Within r2SCAN, B2NbV in Amm2 is found to have a volume of 10.3 Å³ per atom.

Within PBEsol, YFe2Al10 in Cmcm is found to have a volume of 15.2 Å³ per atom.

Within r2SCAN+rVV10, ClKSeSn in Pmn21 is found to have a volume of 29.0 Å³ per atom.

Experiment gives BSc3Tl (Pm-3m) a volume of 18.47 Å³/atom (diffraction). Within r2SCAN, BSc3Tl in Pm-3m is found to have a volume of 20.4 Å³ per atom.

Within r2SCAN, ordered Na0.75Li0.25F in R-3m is found to have a volume of 11.1 Å³ per atom.

Within r2SCAN+D4, Hg3RhSe2F5 in C2/m is found to have a volume of 17.2 Å³ per atom.

Al2Cd2Sr in I4/mmm was studied in r2SCAN+rVV10, where its volume equals 23.6 Å³ per atom.

As2CdK5 in P-3m1 was studied in r2SCAN+rVV10, where its volume equals 42.2 Å³ per atom.

When BMgNaO3 (C2/c) is measured, the volume is 10.02 Å³/atom (295 K, diffraction). Within PBEsol, BMgNaO3 in C2/c is found to have a volume of 10.0 Å³ per atom.

Within r2SCAN+rVV10, S4Se2Sn3 in C2/m is found to have a volume of 24.2 Å³ per atom.

GeNTi2 in P63/mmc was studied in PBEsol, where its volume equals 12.5 Å³ per atom.

AgLaO6Sn2 in Pmn21 was studied in r2SCAN, where its volume equals 13.0 Å³ per atom.

BiCdIO2 in I4mm was studied in rev-vdW-DF2, where its volume equals 20.8 Å³ per atom.

Within r2SCAN+U, CuFeLa2O6 in I4/m is found to have a volume of 11.8 Å³ per atom.

Within r2SCAN+rVV10, LaO2TeY in P4/nmm is found to have a volume of 20.5 Å³ per atom.

HRa2 in P3m1 was studied in r2SCAN+rVV10, where its volume equals 45.1 Å³ per atom.

CaHfO3 in Cmcm was studied in r2SCAN, where its volume equals 12.4 Å³ per atom.

LuS2Sc in Pmmn was studied in r2SCAN, where its volume equals 18.5 Å³ per atom.

Within r2SCAN, Sr3CdZn5O9 in Cc is found to have a volume of 14.6 Å³ per atom.

When Sb2SeTe2 (R-3m) is measured, the volume is 30.32 Å³/atom (302 K, diffraction). Within rev-vdW-DF2, Sb2SeTe2 in Cm is found to have a volume of 31.2 Å³ per atom.

Cu2LiSb2Sc in P-4m2 was studied in HSE06, where its volume equals 19.3 Å³ per atom.

K2Ag3BH4 in P3m1 was studied in r2SCAN+rVV10, where its volume equals 18.3 Å³ per atom.

Experiment gives Ba3Zr2S7 (I4/mmm) a volume of 26.55 Å³/atom (295 K, diffraction). Ba3Zr2S7 in I4/mmm was studied in r2SCAN+rVV10, where its volume equals 26.6 Å³ per atom.

Within r2SCAN+rVV10, AtBaH in P-6m2 is found to have a volume of 30.7 Å³ per atom.

In experiments on O3PbTi (P4mm), the volume is 12.62 Å³/atom (298 K, diffraction). O3PbTi in Amm2 was studied in HSE06, where its volume equals 12.6 Å³ per atom.

Ag4I4PbS in P63mc was studied in r2SCAN, where its volume equals 33.9 Å³ per atom.

Within r2SCAN+D4, Cl2La4O5 in R-3m is found to have a volume of 19.7 Å³ per atom.

Experimentally, LiPZn (F-43m) has a volume of 16.08 Å³/atom (diffraction). Within r2SCAN, half-Heusler LiPZn is found to have a volume of 15.2 Å³ per atom.

KS4SiY in P21 was studied in r2SCAN+rVV10, where its volume equals 24.1 Å³ per atom.

Within r2SCAN, C2NSc2W in P63/mmc is found to have a volume of 11.2 Å³ per atom.

Within r2SCAN+U, Cs2MnVI6 in Fm-3m is found to have a volume of 39.6 Å³ per atom.

Within PBE, Au4Hg2Na in R-3m is found to have a volume of 22.2 Å³ per atom.